{"compound": "intermetallic TiZn5", "space_group": "No. 65", "system": "using the HfZn5 cell parameters", "method": "PBEsol", "remark": "without LO-TO splitting", "highest zone-center phonon [cm-1]": 242}
{"compound": "CGe3", "space_group": "No. 156", "method": "PET-OMAD-S (machine-learned potential)", "lowest optical phonon at the zone centre (negative if imaginary) [cm⁻¹]": -232.5}
{"compound": "potassium phosphide (K3P)", "space_group": "No. 194", "system": "under biaxial strain of +3.6% in the (0001) plane, other dimensions fixed", "method": "vdW-DF-cx", "calculated band gap [eV]": 0.23}
{"compound": "zinc blende AlN", "method": "PBEsol", "bulk modulus [GPa]": 202, "lab value": "AlN (wurtzite, P63mc): bulk modulus 210.4 GPa (derived from measured elastic constants)"}
{"compound": "t-Se", "system": "+0.75% uniaxial deformation along [1-100]", "method": "rVV10", "remark": "doubtful: it relaxed to a cell whose proportions differ from the given one's by over 8%", "volume [Å³/atom]": 26.9, "lab value": "unstrained Se (P3121): volume 26.10 Å³/atom (diffraction)"}
{"compound": "AlAs2In3P2", "space_group": "No. 156", "system": "-3% uniaxial deformation along [1-100]", "method": "r2SCAN", "volume [Å³/atom]": 25.3}
{"compound": "HISTi", "space_group": "No. 160", "method": "r2SCAN+D3(BJ)", "remark": "without LO-TO splitting", "highest zone-center phonon [cm-1]": 966}
{"compound": "titanium tungsten boride (Ti2WB2)", "space_group": "No. 127", "method": "PET-MAD-S 1.6 (machine-learned potential)", "formation energy [eV/atom]": -0.74}
{"compound": "Tl2Cu6Se3S", "space_group": "Cm", "method": "r2SCAN", "remark": "doubtful", "hole mass (harmonic mean over directions) [m_e]": 0.333}
{"compound": "As2H2O6Zr", "space_group": "No. 164", "system": "using the H2P2ZrO6 cell parameters", "method": "HSE06+D3", "calculated smallest direct gap [eV]": 6.512}
{"compound": "Cl4Fr2I2Mn", "space_group": "No. 139", "system": "(001)-plane biaxial strain: +1%", "method": "PBEsol", "volume [Å³/atom]": 32.6}
{"compound": "In2SSe2", "space_group": "No. 8", "method": "TM", "volume [Å³/atom]": 27.6}
{"compound": "NaLiO2", "space_group": "P-6m2", "method": "SevenNet-l3i5 (machine-learned potential)", "lowest optical phonon at the zone centre (negative if imaginary) [cm⁻¹]": 96.10}
{"compound": "scandium zirconium silicide (ScZr2Si)", "space_group": "No. 119", "method": "PBEsol", "density of states within about 0.2 eV of the Fermi level [states/eV per atom]": 0.935, "mean Fermi velocity [10⁵ m/s]": 2.880, "shear modulus (Hill average) [GPa]": 39.14, "Young's modulus (Hill average) [GPa]": 104.1, "elastic constant C11 [GPa]": 137.2, "elastic constant C12 [GPa]": 119.7}
{"compound": "Ru3Rh2Pt", "space_group": "P3m1", "method": "SevenNet-l3i5 (machine-learned potential)", "elastic constant C44 [GPa]": 66.50, "Poisson's ratio (Hill average)": 0.371, "longitudinal speed of sound in a polycrystal [km/s]": 5.308, "transverse speed of sound in a polycrystal [km/s]": 2.404, "elastic Debye temperature [K]": 331.9}
{"compound": "intermetallic HfMnCoRh", "space_group": "No. 216", "method": "r2SCAN", "density of states within about 0.2 eV of the Fermi level [states/eV per atom]": 0.331, "mean Fermi velocity [10⁵ m/s]": 4.557, "spin polarisation near the Fermi level [%]": 68.69, "largest spin moment on one atom [μB]": 3.902}
{"compound": "NaHgSbSe4", "space_group": "I-4", "system": "on the lattice of NaHgSbS4", "method": "PBEsol", "lowest optical phonon at the zone centre (negative if imaginary) [cm⁻¹]": 27.55}
{"compound": "B2 AlNi", "system": "[001], [110] shear strain component = +6.75%", "method": "PBEsol", "density of states within about 0.2 eV of the Fermi level [states/eV per atom]": 0.412, "mean Fermi velocity [10⁵ m/s]": 7.095, "energy relative to the unstrained cell [meV/atom]": 22.41, "shear stress [GPa]": 8.909}
{"compound": "NiSc2O", "space_group": "R3m", "method": "r2SCAN", "formation energy [eV/atom]": -1.60}
{"compound": "CoO2Pb2Se2Zn", "space_group": "No. 156", "method": "SevenNet-0 (machine-learned potential)", "remark": "not the ground state", "shear modulus (Hill average) [GPa]": 13.86, "Young's modulus (Hill average) [GPa]": 37.82, "elastic constant C11 [GPa]": 60.91, "elastic constant C12 [GPa]": 32.17, "elastic constant C13 [GPa]": 41.72, "elastic constant C33 [GPa]": 69.86}
{"compound": "iron nickel magnesium nitride (FeNi2MgN)", "space_group": "No. 123", "method": "SevenNet-l3i5 (machine-learned potential)", "volume [Å³/atom]": 11.2}
{"compound": "InGa2PAs2", "space_group": "I-4m2", "method": "HSE06", "formation energy [eV/atom]": -0.41}
{"compound": "HgSe3TeZn3", "space_group": "No. 160", "method": "r2SCAN", "formation energy [eV/atom]": -0.61}
{"compound": "intermetallic TaVCrRu", "space_group": "No. 99", "method": "MACE-MPA-0 (machine-learned potential)", "elastic constant C44 [GPa]": 86.66, "Poisson's ratio (Hill average)": 0.314, "longitudinal speed of sound in a polycrystal [km/s]": 5.918, "transverse speed of sound in a polycrystal [km/s]": 3.081, "elastic Debye temperature [K]": 424.0}